Calculated properties

r2SCAN predicts that Nb$_{2}$FePtSn$_{2}$ [I$\bar{4}$2d, No. 122] ((100) biaxial strain, ε = -3%) has an elastic strain energy of 32.38 meV/atom and a mean in-plane stress (negative in compression) of -9.386 GPa. Experiment gives CuBS2 (I-42d) an optical gap of 3.61 eV (at an unstated temperature, by diffuse reflectance, on a powder). CAM-B3LYP predicts that chalcopyrite CuBS$_{2}$ has a computed bandgap energy of 5.75 eV.